Computed values

With HSE06@PBE, we obtain for the YNbO$_{4}$ (0 0 1) surface (P2/c, monoclinic) (10.6 Å thick film) an ionization potential of 8.42 eV.
With optB86b-vdW, we obtain for the SnGeSi (11$\bar{2}$0) surface (P3m1, trigonal) (8.3 Å slab, dangling bonds saturated with H) an ionization potential of 4.67 eV.
Calculations on a sheet of SnPtS2Se2 (Pm) (2 layers) with PBE+D3(BJ) (remark: doubtful) yield an ionization potential of 5.25 eV.
In experiments on the (110) surface of GaAs (F-43m), the ionisation energy is 5.5 eV (zinc blende, single crystal, (110) face, cleaved in UHV). With GGA-PBE, we obtain for the GaAs (1 1 0) surface (18.3 Å thick film) an ionization potential of 4.90 eV.
Calculations on the NaBiS$_{2}$ (11$\bar{2}$0) surface (R$\bar{3}$m, rhombohedral) (8.0 Å thick film) with revPBE+D3(BJ) yield an ionization potential of 4.65 eV.
Calculations on the MgZnTe$_{2}$ (11$\bar{2}$0) surface (P3m1, trigonal) (4.4 Å thick film) with WC yield an ionization potential of 5.86 eV.
Calculations on Hf2SrBaO6(100) (I-42m, tetragonal) (11.6 Å thick layer) with GGA-PBEsol yield an ionization potential of 5.91 eV.
Calculations on the Al$_{3}$NPAs (11$\bar{2}$0) surface (P3m1, trigonal) (3.7 Å thick film) with GGA-PBE yield an ionization potential of 5.35 eV.
With RPBE, we obtain for the SnGeO$_{4}$ (0 1 0) surface (Cmmm, orthorhombic) (13.1 Å thick film) an ionization potential of 7.27 eV.
With HSE06@PBE, we obtain for a sheet of GaSe an ionization potential of 5.98 eV.
Calculations on the CaC2-type BaO$_{2}$ (0 0 1) surface (6.8 Å thick film) with optB86b-vdW yield an ionization potential of 4.57 eV.
Experiment gives WS2 (R3m) an ionisation energy of 5.74 eV (film, 1 layer). Calculations on a 2D form of 3R-WS$_{2}$ (R3m, rhombohedral) (1 ML) with optB88-vdW yield an ionization potential of 5.92 eV.